Calculated properties

| crystal | symmetry | system | method | remark | result | experiment |
|---|---|---|---|---|---|---|
| Ni2GaGe4 | P4/mbm | - | PBE | - | theoretical Eg sampled on the k-grid (possibly larger than the full-zone gap, set to 0 when less than 0.1 eV) 0.00 eV | - |
| Mg3Zn5O8 | Pm | +1% uniaxial strain along [001] | PBE | - | conduction-band effective mass 0.24 mₑ | - |
| RuSrO₃ | Imma | - | r2SCAN | - | N(E) within ~0.2 eV of EF 0.238 states/eV per atom; spin polarization near the Fermi level -98.84 %; maximum atom-resolved spin moment 1.425 μB | RuSrO3 (Pnma): ordered moment 1.4 μB (for Ru, neutron powder diffraction) |
| Ti₂SO | Imm2 | [100] axis strained uniaxially by +1% | MACE-MPA-0 (machine-learned potential) | - | volume 13.6 Å^3/atom | - |
| strontiofluorite (SrF₂) | - | biaxial ε∥ = -1.2%, (110) plane | GW (G0W0 from PBE) | - | theoretical minimum direct band gap 10.39 eV | - |
| W2B | I4/mcm | -3% biaxial strain in the (001) plane, other dimensions held | PET-OMat-S (machine-learned potential) | - | elastic strain energy 54.28 meV atom⁻¹; average in-plane stress (tensile positive) -25.22 GPa | - |
| Re₂LuSiC | Cmcm | - | SevenNet-l3i5 (machine-learned potential) | - | Hill-averaged shear modulus GH 45.64 GPa; Young's modulus (Voigt–Reuss–Hill average) 127.7 GPa; Poisson's ratio (Hill) 0.400; aggregate compressional wave velocity VP 4.644 km/s; polycrystalline shear wave velocity 1.900 km/s; Debye temperature from elastic constants 257.2 K | - |
| ZrSnBa₂O₆ | P4/mmm | - | MACE-MPA-0 (machine-learned potential) | - | K0 138 GPa | - |
| ScB2N3 | R32 | - | rVV10 | - | volume 11.1 Å^3/atom | - |
| WTeMoO9 | P3m1 | +1.5% shear strain between [0001] and [1-100] | PBEsol | doubtful | mh* (harmonic average over directions) 1.526 mₑ | - |
| SnHfGe₂O₈ | Cmm2 | biaxial ε∥ = +2.4%, (010) plane | PBEsol | - | maximum first-shell bond length around oxygen 2.116 Å; strain along the (010) plane normal -0.696 % | - |
| GaLiF₄ | P-43m | - | PBE | doubtful | mh* (harmonic average over directions) 2.716 mₑ | - |
| HgCdTe₂ | P3m1 | biaxial ε∥ = +2%, (0001) plane | PBEsol | - | strain along the (0001) plane normal -1.516 % | - |
| AlCuHf₂ | P3m1 | - | r2SCAN | - | volume 18.3 Å^3/atom | - |
| GeSc₂SeTe₃ | Imm2 | external pressure of 0.5 GPa | HSE06 | doubtful: the k-points may have missed a band edge, or a crossing of bands | theoretical Eg 0.75 eV | - |
| Zn2SeTe | P3m1 | - | PBEsol | - | mh* (harmonic average over directions) 0.206 mₑ; Hill-averaged shear modulus GH 25.15 GPa; Young's modulus (Voigt–Reuss–Hill average) 65.66 GPa; elastic stiffness constant C11 91.15 GPa; elastic stiffness constant C12 41.57 GPa | - |
| Li₆O₂ClBr | P4/mmm | [001] axis strained uniaxially by +3.6% | PBEsol+D3(BJ) | without LO-TO splitting | maximum zone-center phonon frequency (no LO-TO splitting) 623 cm-1 | - |
| NiKF₃ | I4/mcm | - | vdW-DF-C09 | not the ground state | net magnetic moment μ 0.40 μB/atom | - |
| CuAg₃I₄ | R-3m | - | PBE+D3(BJ) | - | theoretical minimum direct band gap 0.297 eV | - |
| Mo₂S₃Te | P3m1 | [0001] axis strained uniaxially by +0.75% | PBE+D3(BJ) | - | lowest Γ-point phonon frequency excluding acoustic modes (imaginary reported as negative) 32.90 cm-1 | - |
| β-AlNi | - | [110]–[001] shear strain: +4.5% | r2SCAN | - | N(E) within ~0.2 eV of EF 0.397 states/eV per atom; average electron speed at the Fermi level 7.524 10⁵ m/s; elastic strain energy 9.791 meV atom⁻¹; shearing stress 6.000 GPa | - |
| B₄N₃P | Cm | - | PBEsol | - | volume 7.3 Å^3/atom | - |
| Ru₂SrBaO₆ | Amm2 | - | PBE | doubtful: it includes the strain energy of another functional's geometry | ΔHf -1.69 eV atom⁻¹ | - |
| RuZnSrO₄ | I4mm | - | optB86b-vdW | - | theoretical Eg 0.00 eV | - |
| PbCsI₂Br | Pmmm | initial space group P21/m | revPBE+D3(BJ) | - | ΔHf -1.61 eV atom⁻¹ | - |
| KLiMnO3 | Cmcm | - | PBE+U | - | a-axis lattice constant 5.496 Å; unit-cell edge length b 10.04 Å; c-axis lattice parameter 5.412 Å | - |
| VTa | Cmmm | - | MACE-MPA-0 (machine-learned potential) | - | ΔHf 0.07 eV atom⁻¹ | - |
| GaInPAs | R3m | biaxial ε∥ = -1.2%, (0001) plane | LDA | - | volume 23.0 Å^3/atom | - |
| NbWMoSi6 | Fmm2 | - | MACE-MPA-0 (machine-learned potential) | - | volume 13.8 Å^3/atom | - |
| CuIn4AuSn4 | C2 | -0.75% biaxial strain in the (001) plane | PBEsol | - | a-axis lattice constant 6.413 Å; unit-cell edge length b 11.57 Å; c-axis lattice parameter 6.319 Å; mass density 8.463 g/cc; ⟨dNN⟩ 2.743 Å; minimum distance from Au to its nearest neighbors 2.813 Å | - |
| Ga4Sb3P | P-43m | - | PBEsol | - | mass density 5.335 g/cc; ⟨dNN⟩ 2.503 Å; a-axis lattice constant 5.945 Å; mean bond length between the Sb site and its 4 nearest neighbours 2.627 Å | - |
| AlIn₂Sb₃ | I-4m2 | - | LDA | - | volume 32.1 Å^3/atom | - |